1. rhombohedral Tl2HfB2O6 in R-3m, No. 166: r2SCAN+rVV10 volume 13.9 A^3/atom
2. GdPt2 in Fd-3m: r2SCAN meta-GGA ΔEf -1.14 eV/atom [lab value: formation enthalpy = -299.9 kJ/mol (powder, direct synthesis calorimetry)]
3. monoclinic C17H11ClO2 in P2_1, No. 4: r2SCAN+rVV10 volume 10.3 A^3/atom
4. Rb2KPuF6 in P21/c: r2SCAN+U Vzz(Rb) -2.91 ×10²¹ V/m², asymmetry parameter η of the Rb EFG tensor 0.80, size of the Rb NMR quadrupolar coupling CQ 9.41 MHz, highest ν_NQR(Rb) 5.18 MHz, Vzz(K) -0.94 ×10²¹ V/m², asymmetry parameter η of the K EFG tensor 0.26
5. Rb2LiNpCl6 in C2/m: r2SCAN+U nearest-neighbour bond length d(Li–Cl) 2.57 Å, nearest-neighbour bond length d(Np–Cl) 2.74 Å, nearest-neighbour bond length d(Rb–Cl) 3.31 Å
6. tetragonal AlZnNi6 in P4/mmm, No. 123: r2SCAN meta-GGA nearest-neighbour bond length d(Ni–Al) 2.49 Å, nearest-neighbour spacing d(Ni–Ni) 2.49 Å, nearest-neighbour bond length d(Ni–Zn) 2.49 Å
7. CsMgTiBr6 in C2: r2SCAN+U+rVV10 ΔEf -1.65 eV/atom
8. Cu2FeGaO4 in P-3m1: r2SCAN+U shifted to the HSE06 gap calculated energy difference ΔE (absorption onset minus band gap) 0.14 eV, absorption threshold for vertical transitions at α = 10 μm⁻¹ 2.13 eV, absorption coefficient at 589 nm from direct transitions 6.9 per μm, ideal solar cell efficiency for a 0.5 μm thick absorber with direct absorption only 21.5 %
9. Zr4In5Ga2 in P2/m: r2SCAN meta-GGA perceptual lightness L* 78, colour parameter a* 0.00, colour coordinate b* 1, CIELAB chroma C* 1
10. monoclinic CoMgAg2F6 in P2_1/c, No. 14: r2SCAN+U stiffness coefficient c46 0.3 GPa
11. triclinic ZnCa2BaF8 in P-1, No. 2: r2SCAN meta-GGA nearest-neighbour bond length d(Zn–F) 1.92 Å, nearest-neighbour bond length d(Ca–F) 2.25 Å, nearest-neighbour bond length d(Ba–F) 2.55 Å
12. rhombohedral ZnAu2Ba in R-3m, No. 166: r2SCAN meta-GGA number of 5p electrons per barium atom in filled states 6.0, centroid of the occupied Ba 5p PDOS (EF = 0) -14.12 eV, number of 5d electrons per gold atom in filled states 9.8, centroid of the occupied Au 5d PDOS (EF = 0) -4.81 eV, number of 3d electrons per zinc atom in filled states 10, centroid of the occupied Zn 3d PDOS (EF = 0) -7.72 eV
13. tetragonal ordered Mg2Ge0.5Si0.5 in P4/mmm, No. 123: r2SCAN meta-GGA incompressibility 57 GPa
14. rhombohedral ThH2Br2 in R-3m, No. 166: r2SCAN+rVV10 shifted to the HSE06 gap refractive index n (λ → ∞) 2.19, electronic part of the relative permittivity (εel) 4.81, real part of the complex refractive index at 589 nm 2.28, double refraction at long wavelengths 0.080, Δn at 589 nm 0.092, νd 20
15. Bi2NiPdO6 in P21/c: r2SCAN+U mean combined spin moment of each Ni atom and the polarization it induces 2 μ_B
16. orthorhombic Al6ZnRu5 in Immm, No. 71: r2SCAN meta-GGA nearest-neighbour bond length d(Ru–Al) 2.50 Å, nearest-neighbour bond length d(Zn–Al) 2.70 Å